Formula; Space group; Method; Result; observed
Sc6PdZn5; Cmmm, orthorhombic; r2SCAN; "intraband plasma frequency 3.61 eV; root mean square (RMS) electron velocity on the Fermi surface 3.72 ×10⁵ m/s; product of resistivity and mean free path 14.7 ×10⁻¹⁶ Ω m²; min. plasma freq. 2.97 eV; largest principal value of ω_p 4.21 eV; resistivity × MFP along the best axis 11.0 ×10⁻¹⁶ Ω m²"; -
Rh2P; Fm-3m; r2SCAN; "intraband plasma frequency 6.88 eV; root mean square (RMS) electron velocity on the Fermi surface 9.14 ×10⁵ m/s; product of resistivity and mean free path 9.57 ×10⁻¹⁶ Ω m²"; -
PdH; Fm-3m, cubic; r2SCAN; "intraband plasma frequency 6.76 eV; root mean square (RMS) electron velocity on the Fermi surface 8.19 ×10⁵ m/s; product of resistivity and mean free path 8.96 ×10⁻¹⁶ Ω m²"; -
TiMo8; I4/mmm; r2SCAN; "intraband plasma frequency 6.21 eV; root mean square (RMS) electron velocity on the Fermi surface 6.77 ×10⁵ m/s; product of resistivity and mean free path 9.33 ×10⁻¹⁶ Ω m²; min. plasma freq. 5.82 eV; largest principal value of ω_p 6.91 eV; resistivity × MFP along the best axis 7.62 ×10⁻¹⁶ Ω m²"; -
Mn3CrSe6; R-3, rhombohedral; r2SCAN; "intraband plasma frequency 1.90 eV; root mean square (RMS) electron velocity on the Fermi surface 2.92 ×10⁵ m/s; product of resistivity and mean free path 43.4 ×10⁻¹⁶ Ω m²; min. plasma freq. 1.74 eV; largest principal value of ω_p 2.19 eV; resistivity × MFP along the best axis 33.3 ×10⁻¹⁶ Ω m²"; -
La2CuSiN; P21/m, monoclinic; r2SCAN; "intraband plasma frequency 2.21 eV; root mean square (RMS) electron velocity on the Fermi surface 3.30 ×10⁵ m/s; product of resistivity and mean free path 36.0 ×10⁻¹⁶ Ω m²; min. plasma freq. 1.33 eV; largest principal value of ω_p 3.17 eV; resistivity × MFP along the best axis 19.4 ×10⁻¹⁶ Ω m²"; -
La2RuAg; Amm2, orthorhombic; r2SCAN; "intraband plasma frequency 3.52 eV; root mean square (RMS) electron velocity on the Fermi surface 5.06 ×10⁵ m/s; product of resistivity and mean free path 20.8 ×10⁻¹⁶ Ω m²; min. plasma freq. 3.38 eV; largest principal value of ω_p 3.61 eV; resistivity × MFP along the best axis 20.5 ×10⁻¹⁶ Ω m²"; -
LaZnGa4; P6/mmm, hexagonal; r2SCAN; "intraband plasma frequency 5.11 eV; root mean square (RMS) electron velocity on the Fermi surface 8.05 ×10⁵ m/s; product of resistivity and mean free path 16.0 ×10⁻¹⁶ Ω m²; min. plasma freq. 3.63 eV; largest principal value of ω_p 5.70 eV; resistivity × MFP along the best axis 13.1 ×10⁻¹⁶ Ω m²"; -
merenskyite (PdTe2); -; r2SCAN+rVV10; "intraband plasma frequency 5.54 eV; root mean square (RMS) electron velocity on the Fermi surface 7.84 ×10⁵ m/s; product of resistivity and mean free path 13.7 ×10⁻¹⁶ Ω m²; min. plasma freq. 5.17 eV; largest principal value of ω_p 5.71 eV; resistivity × MFP along the best axis 13.0 ×10⁻¹⁶ Ω m²"; plasma energy 4.5 eV (roughly, in the basal plane, at a low temperature, from the optical conductivity's spectral weight, on a single crystal)
Ca2CuAg3; Fmmm, orthorhombic; r2SCAN; "intraband plasma frequency 5.53 eV; root mean square (RMS) electron velocity on the Fermi surface 8.56 ×10⁵ m/s; product of resistivity and mean free path 14.4 ×10⁻¹⁶ Ω m²; min. plasma freq. 4.71 eV; largest principal value of ω_p 5.93 eV; resistivity × MFP along the best axis 12.5 ×10⁻¹⁶ Ω m²"; -
zircon-type EuCrO4; -; r2SCAN; "intraband plasma frequency 0.95 eV; root mean square (RMS) electron velocity on the Fermi surface 0.89 ×10⁵ m/s; product of resistivity and mean free path 59.9 ×10⁻¹⁶ Ω m²; min. plasma freq. 0.89 eV; largest principal value of ω_p 1.06 eV; resistivity × MFP along the best axis 46.8 ×10⁻¹⁶ Ω m²"; -
Sc4Ag3Sn; P4/mmm, tetragonal; r2SCAN; "intraband plasma frequency 3.05 eV; root mean square (RMS) electron velocity on the Fermi surface 3.07 ×10⁵ m/s; product of resistivity and mean free path 17.8 ×10⁻¹⁶ Ω m²; min. plasma freq. 3.00 eV; largest principal value of ω_p 3.16 eV; resistivity × MFP along the best axis 17.3 ×10⁻¹⁶ Ω m²"; -